* RuCo [#156], under biaxial strain of -2% in the (0001) plane: r²SCAN theoretical band gap 0.00 eV
* SrHfO3 [Imma], +1.5% biaxial strain in the (001) plane: GGA-PBE electron effective mass 0.60 electron masses
* rock-salt KBr [Fm-3m]: PBE+D3(BJ) volume 35.3 Å³ per atom; vs observed: volume = 35.94 Å³/atom (diffraction)
* Bi2O2Se (bismuth oxyselenide) [#139]: PBE+D3(BJ) volume 18.8 Å³ per atom; vs observed: volume = 18.49 Å³/atom (diffraction)
* CdGa2S4 (cadmium gallium sulfide) [#227], uniaxial strain ε = +1.2% along [001]: GGA-PBEsol theoretical smallest direct gap 1.572 eV; vs observed: unstrained CdGa2S4 (thiogallate, I-4): smallest direct gap = 3.25 eV (300 K, forbidden transition, optical)
* KSrCO3F [#187]: r²SCAN static dielectric constant 11.2
* Co3Fe [#12]: MACE-MPA-0 (machine-learned potential) bulk modulus 159 GPa
* Sc3GaAlN5 [#8]: GGA-PBEsol theoretical smallest direct gap 1.394 eV
* SrZrPd2Bi2 [#160]: GGA-PBEsol formation energy -0.70 eV per atom
* CoCuAl [P3m1]: PET-OMat-S (machine-learned potential) (remark: without LO-TO splitting) highest zone-center phonon 317 cm⁻¹
* TiOF2 (titanium oxydifluoride) [#123], at 1.5 GPa: GGA-PBE volume 14.2 Å³ per atom
* In2NP [P3m1]: PET-OMAD-S (machine-learned potential) volume 20.1 Å³ per atom
* CaF2 [Fm-3m], -1% biaxial strain in the (111) plane: LDA static dielectric constant 7.1; vs observed: unstrained CaF2 (fluorite, Fm-3m): static permittivity = 6.79 (at radio frequencies)
* SrCaCu2O4 [#123], under biaxial strain of -2% in the (110) plane: GGA-PBEsol strain normal to the (110) plane 0.974 %
* Ge3SiC2 [#156]: GFN1-xTB (tight binding) (remark: without LO-TO splitting) highest zone-center phonon 976 cm⁻¹
* CoPbH3 [#63], at 4 GPa: rVV10 volume 10.7 Å³ per atom
* SiO2 (silicon dioxide) [#180]: GGA-PBE lattice constant a 5.102 Å, lattice constant c 5.583 Å, density 2.378 g/cm³, mean distance to the nearest neighbour 1.621 Å; vs observed: a = 5.01, c = 5.446 Å (β-quartz), density = 2.53 g/cm³ (β-quartz, high-temperature phase)
* W3S4Se2, freestanding sheet: HSE (remark: doubtful) electron affinity 3.40 eV
* CdHgZnSe3 [P3m1]: mBJ electron effective mass 0.12 electron masses
* Al4Zr2C5 [R-3m], +1.5% biaxial strain in the (0001) plane, other dimensions held: PET-MAD-S 1.6 (machine-learned potential) energy relative to the unstrained cell 7.783 meV/atom, mean in-plane stress, positive in tension 6.674 GPa
* ilmenite-type magnesium metasilicate: GGA-PBEsol formation energy -2.87 eV per atom; vs observed: formation enthalpy = -1486.6 kJ/mol, or -3.0815 eV/atom (ilmenite, 298 K)
* VO2 (vanadium(IV) oxide), freestanding sheet: GGA-PBEsol (remark: doubtful) density of states within about 0.2 eV of the Fermi level 0.523 states/eV per atom, largest spin moment on one atom 0.935 μB
* BaNCSCl [#11], uniaxial strain ε = +1.5% along [010]: PET-OMat-S+D3(BJ) (machine-learned potential) energy relative to the unstrained cell 0.376 meV/atom, uniaxial stress, positive in tension 0.332 GPa
* cubic LaTiO3 [Pm-3m], -1.2% biaxial strain in the (001) plane: PET-MAD-S 1.6 (machine-learned potential) volume 11.9 Å³ per atom; vs observed: unstrained LaTiO3 (Pm-3m): volume = 12.05 Å³/atom (diffraction)
* SbO2 (antimony(III,V) oxide) [#141]: GGA-PBEsol density of states within about 0.2 eV of the Fermi level 0.228 states/eV per atom, energy relative to the C2/c structure 211.8 meV/atom
* ScGa2AlN4 [#6]: LDA theoretical band gap 2.63 eV
* hexagonal cadmium(II) telluride: GW (G0W0 from PBE) theoretical band gap 1.45 eV; vs observed: CdTe (P63mc): band gap = 1.47 eV (film, UV-Vis absorption)
* antiferrodistortive strontium titanium oxide: MACE-MPA-0+D3(BJ) (machine-learned potential) lowest optical phonon at the zone centre (negative if imaginary) -70.49 cm⁻¹
* Sc2InAl2N5 [R-3m]: PET-OMat-S (machine-learned potential) volume 10.6 Å³ per atom
* TaRuIrCo [Pmmm], -0.5% biaxial strain in the (100) plane: r²SCAN lattice constant a 3.786 Å, lattice constant b 3.784 Å, lattice constant c 3.837 Å, density 16.11 g/cm³, mean distance to the nearest neighbour 2.676 Å, shortest distance from Ir to its first shell of neighbours 2.676 Å
* K5AgTe3 [#189], at 0.5 GPa: GGA-PBEsol lattice constant a 9.254 Å, lattice constant c 4.869 Å, density 3.155 g/cm³, mean distance to the nearest neighbour 3.093 Å, shortest distance from K to its first shell of neighbours 3.278 Å, longest distance from K to its first shell of neighbours 3.563 Å
* La2NiHfO6 [#123]: GGA-PBE magnetic moment 0.00 μB per atom